| crystal | symmetry | system | theory | remark | result | observed |
|---|---|---|---|---|---|---|
| Ni1 Pd1 V4 | Cmmm, No. 65 | +1.5% isotropic strain within the (001) plane | HSE06 | without LO-TO splitting | highest zone-center phonon frequency 314 cm-1 | - |
| ordered Mg0.25Cd0.5Zn0.25Te | Amm2, No. 38 | - | PBEsol | - | formation energy -0.49 eV/atom | - |
| Ir3 Mo1 | Pm-3m, No. 221 | - | r2SCAN | - | volume 14.5 Å³/atom | Ir3 Mo1 (P63/mmc): volume = 14.29 Å³/atom (diffraction) |
| LiGaF4 | Cmmm | - | PBEsol | - | formation energy -2.76 eV/atom | - |
| Cu5 Te1 Y1 | P4/mmm, No. 123 | - | vdW-DF3-opt2 | - | formation energy 0.11 eV/atom | - |
| ordered Ge0.25Si0.75 | P2/m, No. 10 | -1% isotropic strain within the (010) plane | HSE06 | - | volume 20.4 Å³/atom | - |
| Ti2HfSb | P4/mmm | on the lattice of Ti2NbSb | HSE06 | - | density of states within about 0.2 eV of the Fermi level 0.692 states/eV per atom; mean Fermi velocity 3.476 10⁵ m/s | - |
| ordered Hg0.2Mg0.8S0.2Se0.8 | R3m, No. 160 | - | SOGGA | - | mean electron effective mass 0.12 m_e | - |
| Au1 Br1 I3 K5 | Cm, No. 8 | - | r2SCAN | - | mean electron effective mass 0.94 m_e | - |
| Ba1 In1 O1 Sr2 | P4/mmm, No. 123 | - | optB86b-vdW | - | volume 29.2 Å³/atom | - |
| Ga1 O3 Si1 | P-31m, No. 162 | - | PBEsol | without LO-TO splitting | highest zone-center phonon frequency 797 cm-1 | - |
| TiTaC | R3m | - | r2SCAN | - | lowest optical phonon at the zone centre (negative if imaginary) 197.4 cm⁻¹ | - |
| ordered Hf0.5Zr0.5Pb2 | P-1, No. 2 | - | HSE06 | - | calculated band gap 0.00 eV | - |
| AlAsSe3 | C2/m | - | rVV10 | - | formation energy -0.38 eV/atom | - |
| Ba2 Ga1 Ni3 | Pmm2, No. 25 | - | r2SCAN | - | bulk modulus 55 GPa | - |
| Co1 Pd7 | Fm-3m, No. 225 | - | BLYP | doubtful | density of states within about 0.2 eV of the Fermi level 1.679 states/eV per atom | - |
| Al1 Cu1 Te2 | Pm, No. 6 | pressurized to 0.5 GPa | DD-r2SCANH | - | calculated smallest direct gap 1.727 eV | Al1 Cu1 Te2 (chalcopyrite, I-42d) at ambient pressure: band gap = 2.06 eV (300 K) |
| B2 W1 | R-3m, No. 166 | - | r2SCAN | - | formation energy -0.34 eV/atom | - |
| In3Se2S2 | C2/m | -1.5% biaxial strain in the (001) plane | r2SCAN | - | lattice constant a 12.72 Å; lattice constant b 3.828 Å; lattice constant c 6.841 Å; density 5.708 g/cm³; mean distance to the nearest neighbour 2.692 Å; shortest distance from In to its first shell of neighbours 2.688 Å | - |
| Cd1 Pb2 Se4 Sn1 | R3m, No. 160 | +1.6% [0001] uniaxial strain | r2SCAN | - | lowest optical phonon at the zone centre (negative if imaginary) 22.01 cm⁻¹ | - |
| Ni5 Sb1 Ti1 | P4/mmm, No. 123 | - | LAK | - | volume 14.0 Å³/atom | - |
| Ge1 Te1 | Pnma, No. 62 | - | optB88-vdW | doubtful: it includes the strain energy of another functional's geometry | energy relative to the R3m structure 16.78 meV/atom | - |
| Al2 Mg1 Te4 | P-42m, No. 111 | - | r2SCAN | - | lowest optical phonon at the zone centre (negative if imaginary) 64.44 cm⁻¹; mean lattice thermal conductivity at 300 K 7.614 W/(m K); lattice thermal conductivity across the c axis at 300 K 9.062 W/(m K); lattice thermal conductivity along the c axis at 300 K 4.717 W/(m K); mean lattice thermal conductivity at 300 K with a single isotope of each element 7.958 W/(m K) | - |
| CoNi2Ga | P4/mmm | - | MACE-MPA-0 (machine-learned potential) | - | shear modulus (Hill average) 75.00 GPa; Young's modulus (Hill average) 195.9 GPa; elastic constant C11 208.9 GPa; elastic constant C12 144.8 GPa; elastic constant C13 139.1 GPa; elastic constant C33 255.5 GPa | - |